Computed values

Compound & Symmetry & System & Functional & Remark & Result & measured \\
\hline
Cl2INa & P63/mmc, no. 194 & Se on the I site, 1 of 8 replaced & SCAN & doubtful: it includes the strain energy of another functional's geometry & ΔE_sub 1.38 eV & - \\
NSc8Se7 & Fmmm, no. 69 & dopants on nearby sites & r2SCAN meta-GGA & - & closest separation of the N atom pair 3.624 angstrom & - \\
Mo2N4NbRu & P3m1, no. 156 & neutral Ru vacancy, 32 atoms per supercell & DFT (PBEsol) & - & DOS near EF (about ±0.4 eV) 0.406 states/eV per atom & - \\
NbGe & - & (001) film, about 10 Å thick, with Ti for the outermost Nb & HSE12s & - & calculated VBM–CBM gap 0.00 eV & - \\
CaHf2Ir2 & Fmmm, no. 69 & - & SevenNet-0 (machine-learned potential) & - & average volume per atom 22.1 Å³/atom & - \\
(100) tetragonal SFMO surface & I4/m, no. 87 & slab thickness = 8.3 Å & r2SCAN meta-GGA & doubtful & average nearest-neighbor distance 1.983 angstrom; z_max − z_min of the slab's atomic positions 7.997 angstrom; minimum interatomic distance 1.775 angstrom & - \\
(001) Ca8Y surface & I4/mmm, no. 139 & slab thickness = 10.9 Å & vdW-DF2 & - & workfunction 2.92 eV & - \\
(010) C2CsK surface & Pnma, no. 62 & slab thickness = 11.7 Å & optB86b-vdW & - & ionization potential (IP) 3.47 eV & - \\
(110) BaSr2Zn surface & P4/mmm, no. 123 & slab thickness = 8.4 Å & r2SCAN meta-GGA & - & E_surf 0.40 J m⁻² & - \\
Au2InZr3 & P4/mmm, no. 123 & W on the Zr site (next to 4 Au, 4 In and 4 Zr), 1 of 12 replaced & DFT (PBEsol) & - & DOS near EF (about ±0.4 eV) 0.852 states/eV per atom & - \\
PtS6SnZr & Cm, no. 8 & neutral Sn vacancy, 36 atoms per supercell & r²SCAN+rVV10 & - & mean radial displacement of the defect's first coordination shell (positive outward) -0.379 angstrom; maximum host-atom displacement 2.007 angstrom & - \\
S6SeTeW4 & Pm, no. 6 & - & rev-vdW-DF2 & - & isotropic shear modulus μ (Hill approximation) 39.28 GPa; polycrystalline Young's modulus (Hill) 94.92 GPa; ω_max(Γ) of the simulation cell 414.9 1/cm; ΔE_mix vs. P2/m W2S3Se and P2/m W2S3Te 2.578 meV atom⁻¹; Hill-averaged Poisson ratio 0.208; directionally averaged hole effective mass (harmonic mean) 0.829 m0 & - \\
BaGa3Al & I4mm & (100) surface, 6.8 Å film & WC & - & workfunction 3.61 eV & - \\
(001) FrGaS2 surface & C2/c, no. 15 & slab thickness = 5.4 Å & PET-MAD-S 1.6 (machine-learned potential) & - & E_surf 0.41 J m⁻² & - \\
B2MoV & Pmc21, no. 26 & - & DFT (PBEsol) & - & E_form -0.74 eV atom⁻¹ & - \\
FePtRh2 & I-4m2, no. 119 & - & vdW-DF2 & - & DOS near EF (about ±0.2 eV) 1.249 states/eV per atom; average electron speed at the Fermi level 2.718 10⁵ m/s; spin polarization near the Fermi level -1.77 %; maximum site-projected spin moment 2.872 μB & - \\
(100) As2BaIr2 surface & I4/mmm, no. 139 & slab thickness = 8.1 Å & DFT-LDA & - & DOS near EF (about ±0.2 eV) 0.341 states/eV per atom & - \\
HfRu2Ge & Fm-3m & (110) surface, 4.4 Å film & HSE12s & - & calculated VBM–CBM gap 0.00 eV & - \\
In4S3Se3 & C2, no. 5 & - & PET-MAD-S 1.6 (machine-learned potential) & - & softest optical mode frequency at q = 0 (negative if unstable) 50.92 1/cm & - \\
Cd2Zn4S3Se3 & P3m1 & P substituting for S (site 1 of 3), 1 in 12 & AM05 & doubtful & total magnetic moment per cell 0.000 μB; maximum site-projected spin moment 0.000 μB & - \\
Ge2IrPd3Si2 & Pm, no. 6 & - & DFT-LDA & - & DOS near EF (about ±0.4 eV) 0.268 states/eV per atom & - \\
(11-20) CoFe5Mn2 surface & P-6m2, no. 187 & slab thickness = 6.1 Å & MEAM (force field) & - & E_surf 2.13 J m⁻² & - \\
BiFrPb & Imm2, no. 44 & - & HSE12 & - & calculated VBM–CBM gap 0.99 eV & - \\
magnesium cyanamide (MgCN2) & R-3m, no. 166 & (11-20) face, slab thickness = 6.5 Å & PET-OMat-S (machine-learned potential) & - & E_surf 0.63 J m⁻² & - \\
GeSe2SnTe2 & P1, no. 1 & - & HLE16 & - & directionally averaged hole effective mass (harmonic mean) 0.794 m0; median photon energy hν for optical transitions 3.716 eV & - \\
(11-20) InScZn surface & P63mc, no. 186 & slab thickness = 8.9 Å & r2SCAN meta-GGA & - & DOS near EF (about ±0.2 eV) 0.656 states/eV per atom & - \\
Mg3O4V & P2/c, no. 13 & - & rSCAN & - & maximum site-projected spin moment 2.518 μB & - \\
Al2Y8Zn & P-1, no. 2 & - & r2SCAN meta-GGA & - & a 5.087 angstrom; unit-cell parameter b 6.738 angstrom; unit-cell parameter c 9.599 angstrom & - \\
PSU & P4/nmm, no. 129 & - & r2SCAN meta-GGA & - & DOS near EF (about ±0.2 eV) 0.893 states/eV per atom; spin polarization near the Fermi level 72.47 %; maximum site-projected spin moment 2.207 μB & ordered moment 1.6 μB (ZrSiS type, for U) \\
(010) IrSb2 surface & P21/c, no. 14 & slab thickness = 13.1 Å & HSE12 & - & calculated VBM–CBM gap 0.40 eV & bulk IrSb2 (P21/c): band gap 0.98 eV (polycrystal, from high-temperature transport measurements) \\
β-Al2TiO5 & Cmcm & Sn substituting for Al, 1 in 12 & r2SCAN meta-GGA & doubtful & ΔE_sub 5.83 eV & - \\
BrIK2O6 & R3m, no. 160 & - & SevenNet-0 (machine-learned potential) & - & K0 18 GPa & - \\